With PET-MAD-S 1.6 (machine-learned potential), we obtain for trigonal magnesium mercury zinc sulfide MgHg$_{2}$Zn$_{3}$S$_{6}$ [No. 156] (at a pressure of 0.5 GPa) an atomic volume of 22.0 Å³ per atom.
With LDA, we obtain for Ba2AuN (barium gold nitride) [R-3m, No. 166] a formation energy from the elements of -0.64 eV per atom.
With HSE06, we obtain for rhombohedral cadmium zinc telluride Cd$_{3}$Zn$_{2}$Te$_{5}$ [No. 160] a calculated band gap of 1.59 eV. In the lab, Zn0.40Cd0.60Te (alloy, F-43m) shows a band gap of 1.84 eV (film, 4.5 K, exciton photoluminescence plus binding energy).
Calculations on CuPt-ordered GaAlAs$_{2}$ (at a pressure of 2 GPa) with GFN1-xTB (tight binding) yield an atomic volume of 22.1 Å³ per atom.